First-principles data

With r2SCAN+rVV10, we obtain for V3Ir (No. 225) a calculated band gap of 0.00 eV. Measurements on V3Ir (A15, Pm-3n) find a band gap of 0 eV (a metal, no gap). With PBEsol, we obtain for a (100) slab of BaGa (No. 139) (14.6-Å-thick slab) a work function of 3.24 eV. Calculations on SrHfIr2Al (No. 119) with r2SCAN yield a density of states within about 0.2 eV of the Fermi level of 0.483 states/eV per atom. With HSEsol, we obtain for Ru2AgCuNi2 (No. 6) a density of states within about 0.4 eV of the Fermi level of 0.387 states/eV per atom, a spin polarisation near the Fermi level of -34.86 % and a largest spin moment on one atom of 1.913 μB. With HISS, we obtain for a (11-20) slab of ordered Mg0.2Cd0.8Te (No. 160) (9.2-Å-thick slab) a calculated band gap of 2.69 eV. Calculations on sulfur-site chlorine in Pd3S4 (No. 227) (site fraction 1/32) with r2SCAN yield a substitution energy of 0.06 eV. With SOGGA11, we obtain for zinc-site cadmium in ZnGeO3 (No. 62) (site fraction 1/8) a substitution energy of 0.81 eV. With HSE06, we obtain for copper-site nickel (site 2 of 4) in ordered Sr0.25Ca0.75Cu (No. 156) (site fraction 1/16) (remark: doubtful: it includes the strain energy of another functional's geometry) a substitution energy of 0.05 eV. With r2SCAN, we obtain for titanium-site niobium in delta′-Ti2N (site fraction 1/20) a density of states within about 0.4 eV of the Fermi level of 0.466 states/eV per atom. With MACE-MPA-0 (machine-learned potential), we obtain for TiSi3O8 (No. 71) a bulk modulus of 257 GPa. Calculations on PdCo2RhO6 (No. 146) with r2SCAN yield a calculated band gap of 0.15 eV. With r2SCAN, we obtain for Cs2AgBiBr6 (Fm-3m) a lattice constant a of 11.34 Å, a density of 4.838 g/cm³, a mean distance to the nearest neighbour of 3.056 Å and a mean distance from Br to its 2 nearest neighbours of 2.835 Å. Experimentally, Cs2AgBiBr6 (Fm-3m) has a = 11.278 Å (cubic double perovskite, 300 K, neutron powder diffraction). Calculations on nickel-site cobalt in Y2NiZn (No. 225) (site fraction 1/8) with PBEsol yield a substitution energy of 0.45 eV. Calculations on the (010) surface of ScWN3 (P21/m) (6.9 Å film) with PBEsol yield an ionization potential of 4.38 eV. Calculations on a neutral zinc-site vacancy (site 3 of 3) in Ba2Zn4Ga3Si (No. 115) (30-atom simulation cell, with respect to the elemental phases) with MACE-MPA-0 (machine-learned potential) yield a formation energy of 0.85 eV. With r2SCAN, we obtain for a (111) surface slab of SrTl3 (thickness ≈ 8 Å, Ca substituted for the outermost Sr) a work function of 3.48 eV. Calculations on a neutral In vacancy in SrLaAuIn (F-43m) (32-atom cell) with HISS yield a density of states within about 0.4 eV of the Fermi level of 0.474 states/eV per atom. With r2SCAN+rVV10+SOC, we obtain for a (001) slab of Ta2WC3 (No. 139) (6.6-Å-thick slab) a work function of 3.65 eV. Calculations on a neutral Ga-on-Ru antisite (14-fold site) in Zr3Ru4Ga (R-3m) (32-atom cell, from the pure elements) with PBEsol yield a formation energy of 0.35 eV. Calculations on a (11-20) slab of ordered Mg0.2Zn0.8S0.6Te0.4 (No. 160) (8.0-Å-thick slab) with SCAN (remark: doubtful: it includes the strain energy of another functional's geometry) yield a surface energy of 0.23 J/m². Calculations on Ga3Al3As2Sb4 (No. 25) with HSE06 yield a calculated widest gap near the Fermi level of 0.790 eV and a calculated gap between filled and empty levels of 0.790 eV. Calculations on a (010) slab of SrCa5S6 (No. 12) (12.1-Å-thick slab) with vdW-DF3-opt1 yield a calculated band gap of 1.96 eV. Calculations on FeCoAs4 (No. 10) with PBEsol yield a spin polarisation near the Fermi level of 15.73 % and a largest spin moment on one atom of 0.270 μB. With r2SCAN, we obtain for a (001) slab of LaZn2In (No. 51) (15.3-Å-thick slab) a work function of 3.49 eV. Calculations on a neutral native sulfur interstitial in NiSO4 (No. 63) (48-atom supercell) with r2SCAN (remark: not the ground state) yield a largest shift of a host atom of 0.972 Å. Calculations on boron-site aluminum in CaB12Sn (No. 225) (site fraction 1/48) with r2SCAN+rVV10 yield a substitution energy of 3.14 eV. Calculations on SrCa2In4O9 (No. 155) with HSE06 yield a density of 5.688 g/cm³, a mean distance to the nearest neighbour of 2.185 Å, a lattice constant a of 5.687 Å, a lattice constant c of 24.11 Å, a mean distance from Sr to its 3 nearest neighbours of 2.400 Å and a mean distance from Ca to its 3 nearest neighbours of 2.368 Å. With PBEsol, we obtain for a (100) surface slab of Hf4Se (~8 Å thick) a calculated band gap of 0.00 eV. With r2SCAN, we obtain for the (10-11) surface of TiNi6Ge6 (P6/mmm) (11.3 Å film) (remark: doubtful) a work function of 4.86 eV. Calculations on sulfur-site phosphorus (site 1 of 2) in HgZn5S4Te2 (No. 146) (site fraction 1/8) with HSE06 (remark: doubtful: it includes the strain energy of another functional's geometry) yield a substitution energy of 2.30 eV. With rigid-ion Morse (force field), we obtain for Ti3SnO8 (No. 71) a volume of 10.8 Å³ per atom. With HSE06, we obtain for Pb3O4 (No. 55) a median energy of the optical transitions of 6.611 eV.